Calculated properties

GGA-PBEsol run on MgPt4Ag [F-43m] finished: G_H = 70.95 GPa, polycrystalline Young's modulus (Hill) = 188.8 GPa, C11 = 251.0 GPa, C12 = 153.7 GPa, C44 = 91.34 GPa, ν_VRH = 0.331
GGA-PBEsol run on Ti2CrCoPt2Al2 [Pmmm] finished: unit-cell edge length a = 4.156 Å, lattice parameter b = 4.277 Å, lattice parameter c = 6.107 Å, mass density = 9.955 g/cc, average distance from each atom to its closest neighbor = 2.569 Å, smallest first-neighbour distance of aluminum = 2.563 Å
BEEF-vdW run on Ga2TeSe [P-3m1] finished: average volume per atom = 30.5 Å^3/atom
r²SCAN run on double perovskite Ba2ZnWO6 finished: average volume per atom = 13.5 Å^3/atom; vs experiment: volume 13.37 Å³/atom (diffraction)
GGA-PBEsol run on LiHg2InSe2S2 [P-4], +1% biaxial strain in the (001) plane finished: average volume per atom = 25.6 Å^3/atom
MACE-MPA-0 (machine-learned potential) run on Ni2Ge3Si [Aem2], at 1.5 GPa finished: average volume per atom = 14.6 Å^3/atom
LDA run on ZrRuSi [P-62m], applied [1-100]–[0001] shear of +1.2% finished: theoretical energy gap = 0.00 eV; vs experiment: unstrained ZrRuSi (Fe2P type, P-62m): band gap 0 eV (a metal, no gap)
rev-vdW-DF2 run on Hf2ZrSnS8 [P1] finished: average volume per atom = 22.5 Å^3/atom
GGA-PBEsol run on MgTaPtAu [P4mm] finished: N(E) within ~0.2 eV of E_F = 0.526 states/eV per atom, average v_F = 5.565 10⁵ m/s
LDA run on D03 Fe3Ge finished: total magnetic moment per atom = 1.20 μ_B/atom; vs experiment: saturation moment per atom 1.323 μB (saturation magnetisation)
SevenNet-0 (machine-learned potential) run on ZnHg3STe3 [R3m] finished: wavenumber of the lowest-lying optical phonon at the Brillouin zone centre (negative if imaginary) = 15.11 cm^-1
r²SCAN run on Mg3HfTi2Ag6 [Cmmm], on the lattice of Mg3HfTi2Pd6 finished: theoretical energy gap = 0.00 eV
SOGGA run on LaLi3Al2 [P6/mmm], uniaxially strained by +1% along [11-20] finished: average volume per atom = 20.1 Å^3/atom
AM05 run on SrPtSn2 [Cmcm] finished: N(E) within ~0.2 eV of E_F = 0.446 states/eV per atom
GGA-PBEsol run on Ta4Cu [I4/m] finished: wavenumber of the lowest-lying optical phonon at the Brillouin zone centre (negative if imaginary) = 95.17 cm^-1
rev-vdW-DF2 run on C2HgN2Se2 [C2/m] finished: average volume per atom = 21.8 Å^3/atom
vdW-DF3-opt2 run on In2PSb [P-4m2], at 1.5 GPa finished: average volume per atom = 23.9 Å^3/atom
GGA-PBEsol run on Ir3Al [I4/mcm], +2% (001) biaxial strain finished: theoretical energy gap = 0.00 eV
TASK run on Ga3Se2S [P3m1] finished: orientationally averaged effective hole mass (harmonic average) = 0.555 m_0
evGW0@r2SCAN run on cyclododecasulfur (S) finished: theoretical direct band gap = 4.084 eV
PET-MAD-S 1.6 (machine-learned potential) run on Zr3NbTi2Ge4 [Amm2], +0.8% (100) biaxial strain finished: average volume per atom = 18.1 Å^3/atom
HSE run on N-Nb2O5 [C2/m], +3% biaxial strain in the (100) plane, other dimensions held finished: theoretical direct band gap = 3.591 eV, ΔE vs. the undeformed cell = 28.34 meV/atom, avg. in-plane stress (+ = tension) = 9.841 GPa; vs experiment: unstrained Nb2O5 (orthorhombic, Pbam): band gap 3.5 eV
GGA-PBEsol run on Li2AgAsI6 [R-3] finished: electron band mass = 0.44 m_0
r2SCAN+D3(BJ) run on α-tetrathiafulvalene (C6H4S4) [P21/c], +1.5% biaxial strain in the (001) plane, other dimensions held finished: average distance from each atom to its closest neighbor = 1.307 Å, smallest first-neighbour distance of hydrogen = 1.080 Å, longest H bond length in the first coordination shell = 1.081 Å